{"compound": "trigonal Cd₂Hg₂SeTe₃", "space_group": "No. 156", "method": "MACE-MPA-0 (machine-learned potential)", "volume [Å³ per atom]": 35.5}
{"compound": "orthorhombic Cs₂TiSe₃", "space_group": "No. 63", "system": "biaxially strained by +2% in the (010) plane", "method": "DFT-r2SCAN", "volume [Å³ per atom]": 36.3}
{"compound": "triclinic MgZnI₃Br", "space_group": "No. 1", "method": "rVV10", "volume [Å³ per atom]": 37.4}
{"compound": "hexagonal WSSe", "space_group": "No. 187", "method": "r²SCAN+D3(BJ)", "volume [Å³ per atom]": 19.2}
{"compound": "tetragonal SiS₂", "system": "uniaxial strain ε = +0.75% along [110]", "method": "DFT-r2SCAN", "volume [Å³ per atom]": 22.4, "lab value": "unstrained SiS2 (I-42d): volume 21.34 Å³/atom (diffraction)"}
{"compound": "Tl2Ga2AlAs5", "space_group": "I-4m2", "method": "DFT-PBEsol", "volume [Å³ per atom]": 25.5}
{"compound": "rhombohedral KScSe₂", "space_group": "No. 166", "method": "DFT-r2SCAN", "volume [Å³ per atom]": 26.1}
{"compound": "orthorhombic Cd₂HgZnS₄", "space_group": "No. 38", "method": "DFT-PBEsol", "volume [Å³ per atom]": 23.4}
{"compound": "rhombohedral CsRhF₆", "space_group": "No. 148", "method": "GAM", "volume [Å³ per atom]": 18.4}
{"compound": "CdGeP2", "space_group": "P-4m2", "method": "DFT-r2SCAN", "volume [Å³ per atom]": 22.5, "lab value": "CdGeP2 (I-42d): volume 22.15 Å³/atom (diffraction)"}
{"compound": "orthorhombic Sc₄As₃Te", "space_group": "No. 65", "method": "DFT-HSE06", "volume [Å³ per atom]": 21.5}
{"compound": "SrCuNiZn2", "space_group": "Cmcm", "method": "MACE-MPA-0 (machine-learned potential)", "volume [Å³ per atom]": 18.9}
{"compound": "tetragonal Mo₂IrNi", "space_group": "No. 123", "method": "PET-OMat-S (machine-learned potential)", "volume [Å³ per atom]": 14.1}
{"compound": "hexagonal Ti₃Hf", "space_group": "No. 194", "method": "PET-MAD-S 1.6 (machine-learned potential)", "volume [Å³ per atom]": 18.8}
{"compound": "orthorhombic ZrTi₂HfO₈", "space_group": "No. 65", "method": "PET-OMAD-S (machine-learned potential)", "volume [Å³ per atom]": 11.4}
{"compound": "tetragonal CaMgGe₂Al", "space_group": "No. 119", "method": "DFT-r2SCAN", "volume [Å³ per atom]": 21.1}
{"compound": "monoclinic BaPbCdO₂Br₂", "space_group": "No. 8", "method": "SevenNet-l3i5 (machine-learned potential)", "volume [Å³ per atom]": 26.1}
{"compound": "rhombohedral Al₅AsSb₄", "space_group": "No. 160", "method": "DFT-HSE06", "volume [Å³ per atom]": 28.0}
{"compound": "monoclinic Hg₅S₂SeTe₂", "space_group": "No. 12", "method": "PET-OMat-S (machine-learned potential)", "volume [Å³ per atom]": 25.7}
{"compound": "Lu3GaN", "space_group": "Pm-3m", "method": "DFT-r2SCAN", "volume [Å³ per atom]": 19.2}
{"compound": "rhombohedral In₂Te", "space_group": "No. 166", "method": "DFT-HSE06", "volume [Å³ per atom]": 32.1}
{"compound": "1T-MnSe2", "space_group": "P-3m1", "method": "BEEF-vdW", "remark": "doubtful: it relaxed to a cell whose proportions differ from the given one's by over 8%", "volume [Å³ per atom]": 23.6, "lab value": "MnSe2 (Pa-3): volume 22.02 Å³/atom (diffraction)"}
{"compound": "cubic Ba₂AlNbO₆", "space_group": "No. 225", "system": "P = 1.5 GPa", "method": "DFT-PBEsol", "volume [Å³ per atom]": 12.4}
{"compound": "InGaZnO4", "space_group": "R3m", "system": "-0.5% biaxial strain in the (10-10) plane", "method": "SOGGA11", "volume [Å³ per atom]": 12.0}